DFT results

* IrMoTaTi [F-43m, #216]: PET-OMat-S (machine-learned potential) formation energy per atom -0.57 eV atom⁻¹
* CuIn2Pd2 [C2/m, #12], using the Au2CuIn2 cell parameters: PBEsol (remark: doubtful) density of states N(E) averaged over approximately EF ± 0.2 eV 0.441 states/eV per atom
* VCrPt6 [P4/mmm]: SevenNet-l3i5 (machine-learned potential) (remark: without LO-TO splitting) highest optical phonon frequency at Γ 248 cm⁻¹
* SiSn [Cm, #8], biaxially strained by -1% in the (001) plane: r2SCAN largest Sn–ligand distance in the first coordination shell 2.817 Å, out-of-plane strain normal to (001) 0.620 %
* Fe4MnPt3 [Pm, #6]: rMS-RPBEl total magnetic moment per atom 0.00 μB/atom
* Sr2YTaO6 [P21/c], at 12 GPa: DSH calculated direct band gap 6.835 eV [measured: Sr2YTaO6 (P21/c) at ambient pressure: band gap = 4.7 eV (powder, diffuse reflectance)]
* ZrPdGe [Pnma]: HISS+SOC calculated energy gap 0.00 eV
* Co7Fe2Pt3 [Cm, #8], biaxially strained by -1% in the (001) plane: r2SCAN density of states N(E) averaged over approximately EF ± 0.4 eV 0.811 states/eV per atom, spin polarisation in the vicinity of the Fermi level -65.51 %, largest local magnetic moment (spin contribution) 3.000 Bohr magnetons
* CaNb2S6 [C2/m, #12], uniaxially strained by -3% along [100], zero transverse strain: N12-SX calculated direct band gap 1.876 eV
* CrPS4, sheet: rev-vdW-DF2 ionization potential (IP) 5.82 eV
* AlCa5Pb4 [P4/mmm, #123], under 0.5 GPa pressure: r²SCAN+rVV10 density of states N(E) averaged over approximately EF ± 0.2 eV 0.353 states/eV per atom
* Ag3HfRhTi [P4mm, #99]: SCAN density of states N(E) averaged over approximately EF ± 0.2 eV 0.452 states/eV per atom, spin polarisation in the vicinity of the Fermi level 12.95 %, largest local magnetic moment (spin contribution) 0.568 Bohr magnetons
* Al7As4Sb3 [R3], +1.6% uniaxial strain along [0001]: mTASK calculated energy gap 2.39 eV [measured: Al7As4Sb3 (alloy, F-43m): band gap = 1.64 eV (film, photocurrent spectrum)]
* Ba2BiBr [R-3m], -3% biaxial strain in the (0001) plane, other dimensions held: PBEsol average in-plane stress (σxx + σyy)/2 (tensile > 0) -2.012 GPa
* C3H3BrN2O3 [P21/m, #11], biaxially strained by +1% in the (100) plane: rVV10 E(ε) − E(0) 0.242 meV atom⁻¹, average in-plane stress (σxx + σyy)/2 (tensile > 0) 0.324 GPa
* B5PAs3Sb [R3m]: TASK reciprocal of the direction-averaged inverse hole effective mass 0.244 mₑ
* AgAl2IS3 [Cm, #8]: mBJ (remark: doubtful) reciprocal of the direction-averaged inverse hole effective mass 1.240 mₑ
* Al5CoPtTa [Pmm2, #25]: r2SCAN calculated density 8.210 g/cm3, average nearest-neighbor distance ⟨dNN⟩ 2.596 Å, a-axis lattice constant 3.681 Å, unit-cell parameter b 3.779 Å, unit cell dimension c 8.286 Å, mean distance d_avg of the 12 nearest atoms from the Pt site 2.740 Å
* PuSb [Fm-3m], +1.5% biaxial strain in the (001) plane: PBEsol+SOC density of states N(E) averaged over approximately EF ± 0.2 eV 3.518 states/eV per atom, largest local magnetic moment (spin contribution) 4.644 Bohr magnetons, highest atom-resolved orbital moment mL in absolute value 3.020 Bohr magnetons [measured: unstrained PuSb (Fm-3m): ordered moment = 0.75 μB (single crystal, for Pu, neutron diffraction)]
* Ba2SrHf3O9 [Cmmm]: PBE0 calculated direct band gap 6.190 eV
* Ag2PtTi [P4/mmm, #123]: PET-OMat-S (machine-learned potential) (remark: without LO-TO splitting) highest optical phonon frequency at Γ 194 cm⁻¹
* MgTaCo4Ga2 [P4/mmm]: PBEsol+DMFT largest screened d-shell local moment in the paramagnetic phase 0.296 Bohr magnetons, maximum instantaneous local moment of a d shell 1.399 Bohr magnetons, quasiparticle mass renormalization 1.577
* Cu3NiPdSc [R3m, #160], biaxially strained by +1.5% in the (0001) plane: LDA (VWN) density of states N(E) averaged over approximately EF ± 0.2 eV 0.468 states/eV per atom
* MoS7Sn3Te [P3m1, #156]: HSE06 (remark: doubtful: it includes the strain energy of another functional's geometry) formation energy per atom -0.28 eV atom⁻¹
* Fe5Ir [Cmmm], at 2.5 GPa: r2SCAN density of states N(E) averaged over approximately EF ± 0.2 eV 0.504 states/eV per atom, spin polarisation in the vicinity of the Fermi level -38.18 %, largest local magnetic moment (spin contribution) 2.837 Bohr magnetons
* HfO8TiZr2 [C222, #21]: PBEsol volume per atom 13.4 Å^3/atom
* MgO4Sr [C2, #5]: RPA@r²SCAN formation energy per atom -1.91 eV atom⁻¹
* Hf3Mn2Pd [P4/mmm, #123], biaxially strained by +2% in the (110) plane: r2SCAN volume per atom 16.6 Å^3/atom
* Fe6SiSn [P4/mmm, #123], ferromagnetic (100) planes stacked antiferromagnetically: PBEsol volume per atom 11.6 Å^3/atom
* CoNi2W [I4/mmm, #139]: PET-OMat-S (machine-learned potential) second-order elastic constant C44 149.6 GPa, polycrystalline Poisson's ratio ν (Hill average) 0.301, speed of sound (longitudinal, polycrystalline) 5.555 km s⁻¹, transverse wave speed cT in a polycrystalline solid 2.964 km s⁻¹, Debye temperature (elastic) 433.2 K
* CoF6NaRh [P312, #149], using the AgCoRhF6 cell parameters: PBEsol total magnetic moment per atom 0.33 μB/atom
* AuSi2 [Pbca, #61]: MACE-MPA-0 (machine-learned potential) formation energy per atom 0.13 eV atom⁻¹